Calculated properties

Mo5Ge3 (P63/mcm, #193); LDA; magnetization M: 0.0 μ_B/atom
Er2CdS4 (Fd-3m), on the r2SCAN structure; G0W0 and the Wannier-Mott model, for the lowest exciton, which may be dark or indirect (remark: with the binding by the Wannier–Mott model; 4f levels left out); calculated E_g (optical): 2.63 eV; vs observed: band gap 1.8 eV (spinel)
rock-salt KCl (Fm-3m), on the r2SCAN+rVV10 structure; r2SCAN+rVV10 with independent particles and HSE06's gap, at long wavelengths; refractive index: 1.54; Δn: 0.000; vs observed: refractive index 1.4903 (face-centered cubic)
tetragonal Nb5Ge3; r²SCAN; energy of cohesion: 6.00 eV atom⁻¹
NaH (Fm-3m); r2SCANh; calculated min. direct gap: 5.93 eV
Na2In2GeS6 (Cc), on the r2SCAN+rVV10 structure; HLE17; calculated min. direct gap: 2.86 eV; vs observed: band gap 3.17 eV (powder, 298 K, UV-vis diffuse reflectance)
NaCl-type LiI; AM05; compression modulus: 19 GPa; vs observed: bulk modulus 18.8 GPa (NaCl type, mean cation polyhedral modulus, equals crystal's by symmetry)
CrB-type ZrPd; vdW-DF3-opt2; cell parameter a: 3.353 Å; b: 10.342 Å; c-axis lattice parameter: 4.345 Å
ferruccite (NaBF4) (Cmcm), on the r2SCAN structure; AFQMC; energy of cohesion: 4.93 eV atom⁻¹
γ-CuBr (F-43m); HSE06; clamped-ion dielectric permittivity ε(∞): 4.16; vs observed: electronic permittivity 4.06 (γ, 298 K)
Zr2SnC MAX phase; GGA-PBE; E_f: -0.8 eV atom⁻¹
Y-CsSnI3, geometry: r2SCAN-rVV10; HSE06; calculated min. direct gap: 2.76 eV
rock-salt LaP (Fm-3m, #225); LDA; atomic volume: 26 Å³ per atom; vs observed: volume 27.34 Å³/atom (diffraction)
C15 TaV2; GGA-PBE; compression modulus: 198 GPa; vs observed: bulk modulus 194 GPa (resonant ultrasound spectroscopy)
B19 TiPt (Pmma); GGA-PBE; c-axis lattice parameter: 4.881 Å; vs observed: c = 4.84 Å (powder, X-ray diffraction, on the paper's own axes)
L12 PdCu3 (Pm-3m); PBE+D3; cell parameter a: 3.659 Å; vs observed: a = 3.662 Å (α', ordered Cu3Au type)
Ti2AlC MAX phase (P63/mmc); B3LYP; aggregate shear modulus: 114 GPa; polycrystalline elastic modulus E: 269 GPa; orientation-averaged Poisson's ratio: 0.178; single-crystal elastic constant C11: 307 GPa; single-crystal elastic constant C12: 71.5 GPa; single-crystal elastic constant C13: 56.6 GPa; vs observed: shear modulus 118 GPa, Young's modulus 277.6 GPa (300 K, resonant ultrasound spectroscopy), Poisson's ratio 0.169 (300 K, resonant ultrasound spectroscopy)
AuSe (C2/m, #12); vdW-DF2; cell parameter a: 8.927 Å; b: 3.854 Å; c-axis lattice parameter: 6.784 Å; lattice angle β: 104.19 °; vs observed: a = 8.355, b = 3.663, c = 6.262 Å (X-ray diffraction, on the paper's own axes)
zinc-blende AlSb; r2SCANh; TO phonon frequency at Γ: 318 cm⁻¹; vs observed: zone-centre TO phonon 39.5 meV (single crystal, 300 K, p-type, infrared reflectivity)
hcp Gd; BLYP; single-crystal elastic constant C33: 65.8 GPa; single-crystal elastic constant C44: 18.1 GPa; single-crystal elastic constant C66: 20.1 GPa; vs observed: C33 71.91 GPa (hexagonal, single crystal, 298 K), C44 20.8 GPa (single crystal)
LaB4 (P4/mbm, #127); PET-MAD (a learned potential that was trained on r2SCAN), at its own relaxed structure and not DFT's; atomic volume: 11 Å³ per atom; vs observed: volume 11.21 Å³/atom (diffraction)
FeBr2 (P-3m1, #164); PET-OMATPES (a learned potential that was trained on r2SCAN), at its own relaxed structure and not DFT's; E_f: -0.7 eV atom⁻¹; vs observed: formation enthalpy -57.15 kcal/mol (298 K)
Tl2CeP2S7 (P21/c, #14); BLYP (remark: it relaxed far from the starting structure); spin magnetic moment μ_S on the cerium atom: 0.99 Bohr magnetons
tolbachite (CuCl2) (C2/m, #12); rVV10; spin magnetic moment μ_S on the copper atom: 0.47 Bohr magnetons; vs observed: ordered moment 0.5 μB (for Cu, at 2 K, by neutron diffraction, on a powder)
defect chalcopyrite HgGa2Se4; optB86b-vdW; E_f: -0.5 eV atom⁻¹
Eu3S4 (I-43d, #220); B3LYP; spin magnetic moment μ_S on the europium atom: 6.42 Bohr magnetons
Cr3C2 (Pnma); OFR2; atomic volume: 9 Å³ per atom; vs observed: volume 9.02 Å³/atom (diffraction)
CsCl-type TiCo; PBE+D3; cell parameter a: 2.945 Å; vs observed: a = 2.994 Å (cubic)
cubic NiCr2O4; HSEsol; spin magnetic moment μ_S on the nickel atom: 1.66 Bohr magnetons; spin magnetic moment μ_S on the chromium atom: 2.41 Bohr magnetons; vs observed: NiCr2O4 (Fddd): ordered moment 1.83 μB (for Ni, 2 K, neutron powder diffraction), ordered moment 1.49 μB (for Cr, 2 K, neutron powder diffraction)
KZn4(BO3)3 (P2/c, #13); RPBE; cell parameter a: 7.124 Å; b: 5.093 Å; c-axis lattice parameter: 13.045 Å; lattice angle β: 94.67 °
B20 FeGe; r2SCAN+D3; cell parameter a: 4.653 Å; vs observed: a = 4.7 Å (cubic B20)
Pb3Bi(PO4)3 (Cc, #9); PBE+D3; cell parameter a: 10.448 Å; b: 14.744 Å; c-axis lattice parameter: 9.040 Å; lattice angle β: 125.22 °